Simulation summary

1. Mn2B (space group I4/mcm): DFT-PBEsol cell volume per atom 8.5 A^3/atom; vs measured: volume 9.29 Å³/atom (diffraction)
2. CuInO₃SSr₂ (space group P4/nmm, No. 129): DFT (r2SCAN) cell volume per atom 16.2 A^3/atom
3. Al₂N₃Y (space group Imm2, No. 44): r2SCAN+rVV10 cell volume per atom 12.5 A^3/atom
4. AlIn₃PSb₃ (space group R3m, No. 160): r2SCAN+D3(BJ)-ATM cell volume per atom 30.8 A^3/atom
5. Sc3RhAl3Sn2 (space group P-62m): DFT (r2SCAN) cell volume per atom 19.4 A^3/atom
6. AlBi₂O₆Sc (space group R3, No. 146): r2SCAN+D3(BJ) cell volume per atom 12.2 A^3/atom
7. TiCr2 (space group Fd-3m), +1% uniaxial strain along [111]: hybrid DFT (HSE06) cell volume per atom 13.0 A^3/atom; vs measured: unstrained TiCr2 (P63/mmc): volume 14.05 Å³/atom (diffraction)
8. ordered Sn₀.₆₂₅Si₀.₃₇₅ (space group Amm2, No. 38): GFN1-xTB (tight binding) cell volume per atom 28.6 A^3/atom
9. Be3HgTe4 (space group P-43m): SCAN+rVV10 cell volume per atom 24.9 A^3/atom
10. Mg₄O₅S₃ (space group R3, No. 146): r2SCAN+D3(BJ)-ATM cell volume per atom 12.5 A^3/atom
11. delafossite CoO₂Pd (space group R3̄m, No. 166), biaxial ε_∥ = -1.2%, (0001) plane: hybrid DFT (HSE06) cell volume per atom 10.0 A^3/atom
12. H₆Li₂MgZn (space group R3, No. 146): vdW-DF2 cell volume per atom 9.6 A^3/atom